We ran DFT (PBE) on tetragonal NbTi2ZrN4 (P4mm, no. 99) and found that its volume is 10.6 Å³/atom. We ran DFT (PBEsol) on trigonal VTaN (P3m1, no. 156) and found that its mass per unit volume is 11.53 g/cc, its mean nearest-neighbour (NN) spacing is 2.049 Å, its a-axis lattice constant is 2.985 Å, its unit-cell edge length c is 4.592 Å and its average nearest-neighbor distance at the 6-coordinate N site is 2.072 Å. When trigonal GaBP2 (P3m1, no. 156) is calculated with PET-MAD-S 1.6 (machine-learned potential) (remark: without LO-TO splitting), the highest-frequency Γ mode without LO–TO splitting is 713 cm⁻¹. We ran DFT (PBEsol) on moncheite (PtTe2) and found that its K0 is 68 GPa. When rock salt MgS is calculated with DFT (PBE), the volume is 17.8 Å³/atom. Experiment gives it a volume of 17.61 Å³/atom (diffraction). When hexagonal CsO (P6_3/mmc, no. 194) is calculated with DFT (PBEsol), the shear modulus (VRH average) is 4.45 GPa, the isotropic Young's modulus in the Voigt–Reuss–Hill (VRH) scheme is 12.63 GPa, the C11 is 46.45 GPa, the C12 is 45.70 GPa and the C13 is 14.09 GPa. We ran PET-OMAD-S (machine-learned potential) on CoOsAl2 (P4/mmm) and found that its aggregate shear-wave velocity VS is 3.432 km/s and its Debye temperature (elastic) is 489.8 K. When tetragonal InBP2 (P-4m2, no. 115) is calculated with DFT (PBEsol), the K0 is 100 GPa. When SiSe2 (I-42d) is calculated with rev-vdW-DF2, the volume is 25.6 Å³/atom. As measured, SiSe2 (Ibam) has a volume of 28.28 Å³/atom (diffraction). We ran DFT (PBEsol) on Zn2SSe (P3m1) and found that its calculated energy band gap is 1.46 eV. We ran DFT (PBEsol) on fcc Au (at 2 gigapascals) and found that its calculated energy band gap is 0.00 eV. As measured, Au (Fm-3m) at ambient pressure has a band gap of 0 eV (a metal, no gap). When trigonal AlGa2P3 (P3m1, no. 156) is calculated with GFN1-xTB (tight binding), the volume is 22.1 Å³/atom. We ran DFT (PBEsol) on CuAl (P63/mmc) and found that its intrinsic resistivity at 300 K is 9.0 μΩ·cm. In experiments on CuAl (C2/m), the resistivity is 8.7 μΩ cm (295 K). When trigonal Zn2CaSb2 (P-3m1, no. 164) is calculated with PBE+D3(BJ), the volume is 25.0 Å³/atom. Experimentally, Zn2CaSb2 (P-3m1) has a volume of 25.50 Å³/atom (diffraction). When zinc blende ZnS ([111] axis strained uniaxially by -2.4%) is calculated with PBE+D3(BJ), the calculated energy band gap is 2.29 eV. Measurements on unstrained ZnS (zincblende, F-43m) find a band gap of 3.7 eV (300 K). When alpha-NiS (P63/mmc) (at 15 GPa) is calculated with DFT (PBEsol), the volumetric strain is -7.515 %.